- Y4Ag3Zn (P4/mmm), biaxially strained by -2% in the (001) plane: DFT (LDA) D(E) averaged from about 0.2 eV below to about 0.2 eV above E_F 0.741 states/eV per atom
- MgZn5Se2Te4 (P3m1), under uniaxial strain of +2.25% in the [1-100] direction: DFT-HSE06 a 4.328 Å, lattice parameter c 21.02 Å, density ρ 5.042 g/cc, nearest-neighbor distance averaged over all atoms 2.587 Å, d_min(Te–first shell) 2.640 Å, distance from Te to its farthest first-shell neighbor 2.795 Å
- MgCdBe2Se4 (P3m1): WC E_form -0.76 eV/atom
- CaScAl6 (P4/mmm), biaxially strained by +3% in the (001) plane: WC calculated band gap 0.00 eV
- TiCo6Ge6 (P6/mmm), uniaxial strain ∥ [0001]: -2.25%, transverse dimensions constant: OFR2 D(E) averaged from about 0.4 eV below to about 0.4 eV above E_F 0.660 states/eV per atom
- Ti3CrB4 (R-3m): DFT-PBEsol E_form -0.34 eV/atom
- NaCl-type barium monosulfide, biaxially strained by +0.8% in the (111) plane: DFT-PBEsol a 6.360 Å, density ρ 4.374 g/cc, nearest-neighbor distance averaged over all atoms 3.180 Å, d_min(S–first shell) 3.180 Å, distance from S to its farthest first-shell neighbor 3.180 Å, strain perpendicular to the (111) plane -0.782 %; vs measured: unstrained BaS (Fm-3m): density 4.25 g/cm³; unstrained BaS (NaCl type (B1), Fm-3m): a = 6.36 Å
- BaMg2LaFe (Imma), ordered, space group C2/m: DFT-r2SCAN density ρ 4.504 g/cc, nearest-neighbor distance averaged over all atoms 2.760 Å, a 7.297 Å, b lattice parameter 10.72 Å, lattice parameter c 7.176 Å
- Mn2Pd4InP (R-3m): DFT-HSE06 (remark: doubtful: it includes the strain energy of another functional's geometry) E_form -0.62 eV/atom
- NaCl-type plutonium antimonide: DFT (LDA) atomic volume 28.2 A^3/atom; vs measured: volume 30.39 Å³/atom (diffraction)
- Ca2IrBiO6 (R-3): DFT-r2SCAN (remark: without LO-TO splitting) highest phonon wavenumber at q = 0 (without LO–TO splitting) 585 1/cm
- Zr5Ni2Pt (P-4m2): DFT-r2SCAN calculated band gap 0.00 eV